{"compound": "O6 Sr2 Ti1 Zr1", "space_group": "P4/mmm", "method": "PBE+U", "V/N [Å³ per atom]": 13.5}
{"compound": "CdHgS2", "space_group": "Pmn21", "method": "PBE", "V/N [Å³ per atom]": 26.6}
{"compound": "Al1 B1 N1 P1", "space_group": "I2₁2₁2₁", "method": "LDA", "V/N [Å³ per atom]": 10.9}
{"compound": "Cl1 Cs1 O3", "space_group": "R3m", "method": "SevenNet-0 (machine-learned potential)", "V/N [Å³ per atom]": 21.4, "experiment": "volume = 19.67 Å³/atom (298 K, diffraction)"}
{"compound": "BaSrH3NO6", "space_group": "P-6", "method": "r²SCAN", "V/N [Å³ per atom]": 12.2}
{"compound": "Co1 Fe1 Ni1", "space_group": "I4mm", "method": "SevenNet-0 (machine-learned potential)", "remark": "doubtful: it relaxed to a cell whose proportions differ from the given one's by over 8%", "V/N [Å³ per atom]": 10.9}
{"compound": "LiAgSnSb2", "space_group": "P-4m2", "method": "PBE", "V/N [Å³ per atom]": 28.5}
{"compound": "As1 In3 P2", "space_group": "Pm", "method": "GFN1-xTB (tight binding)", "V/N [Å³ per atom]": 27.0}